DFT results

| Compound | Space group | System | Method | Result | lab value |
|---|---|---|---|---|---|
| AlN | - | - | PBEsol | theoretical E_gap 4.1 eV | band gap = 6.2 eV (2H, 300 K) |
| C | Fd-3m | +1% biaxial strain in the (001) plane | PET-MAD-S 1.6 (machine-learned potential) | volume 6 Å^3/atom | unstrained C (Fd-3m): volume = 5.67 Å³/atom (323 K, diffraction) |